Calculated properties

With sX-LDA, we obtain for CdNiC₂O₆ (R3̄, No. 148) a calculated band gap of 5.33 eV.
Calculations on ordered HgS₀.₂₅Se₀.₇₅ (R3̄m, No. 166) with GGA-PBEsol yield a wavenumber of the lowest-lying optical phonon at the Brillouin zone centre (negative if imaginary) of -71.86 1/cm.
With GGA-PBEsol, we obtain for 2H-silicon carbide (P6₃mc, No. 186) (uniaxial strain ∥ [0001]: -4.5%) an atomic volume of 10.0 A^3/atom. As measured, unstrained SiC (P63mc) has a volume of 10.34 Å³/atom (diffraction).
With r²SCAN+D3(BJ), we obtain for AgCu₂AsTe₄ (I4̄2m, No. 121) (+0.8% biaxial strain parallel to (001)) an average DOS within approximately ±0.2 eV of the Fermi level of 0.183 states/eV per atom, a strain energy Es of 0.555 meV/atom and an average of the two in-plane principal stresses (tension taken as positive) of 0.434 GPa.